Calculated properties

PET-MAD-S 1.6 (machine-learned potential) run on CdS (P3m1) finished: atomic volume = 25.4 Å3/atom; vs expt.: CdS (F-43m): volume = 24.81 Å³/atom (diffraction)
r2SCAN+SOC run on Ga4AlN3As2 (Cm), on the lattice of In4AlN3As2 (remark: doubtful: a control may not isolate what it is meant to, or may not be quite as described) finished: DOS within ~0.2 eV of E_F = 0.077 states/eV per atom